Calculated properties

| crystal | space group | system | theory | remark | result | expt. |
|---|---|---|---|---|---|---|
| InCrO<sub>3</sub> | Pna2<sub>1</sub> | (100)-plane biaxial strain: +2.4% | HSE03 | - | largest on-site spin moment 2.930 μB | unstrained InCrO3 (Pnma): ordered moment = 2.5 μB (for Cr, 1.5 K, neutron powder diffraction) |
| Na<sub>3</sub>AuO | Pm-3m | - | PBE | - | mean atomic volume 20 Å3/atom | - |
| ordered In<sub>0.8</sub>Ga<sub>0.2</sub>P | Imm2 | +1.5% [001] uniaxial strain | PBE | - | electron band mass 0.04 m_0 | - |
| TaMoCo2 | Cmmm | - | PBEsol | - | theoretical energy band gap 0.0 eV | - |
| KSbO<sub>2</sub> | R-3m | - | PBEsol | - | Voigt–Reuss–Hill shear modulus 38.68 GPa; modulus of elasticity (Hill average) 99.71 GPa; elastic stiffness coefficient c<sub>11</sub> 142.9 GPa; elastic stiffness coefficient c<sub>12</sub> 56.12 GPa; elastic stiffness coefficient c<sub>13</sub> 48.91 GPa; elastic stiffness coefficient c<sub>33</sub> 118.5 GPa | - |
| BaAgBi | P6<sub>3</sub>/mmc | at 1 GPa | PBEsol | - | mean atomic volume 31 Å3/atom | BaAgBi (P63/mmc) at ambient pressure: volume = 32.17 Å³/atom (293 K, diffraction) |
| hexagonal WO<sub>3</sub> | P6/mmm | - | PBEsol | doubtful: it includes the strain energy of another functional's geometry | ΔE relative to P1 -10.74 meV/atom | - |
| B2 TiRu | Pm-3m | +3% uniaxial strain along [001], other dimensions held | LDA | - | theoretical energy band gap 0.0 eV | unstrained TiRu (B2, Pm-3m): band gap = 0 eV (a metal, no gap) |
| Cu6V2O7 | P21/c | - | PBE+U | - | largest on-site spin moment 1.120 μB | - |
| WS<sub>3</sub> | Pm-3m | - | GFN1-xTB (tight binding) | - | frequency of the lowest Γ-point optical mode (negative values denote imaginary frequencies) 98.31 cm^-1 | - |
| InAlAsP | Pmm2 | - | GW (G0W0 from PBE) | - | theoretical energy band gap 1.7 eV | - |
| HfZr4CN4 | R3m | - | PBE | - | mean atomic volume 12 Å3/atom | - |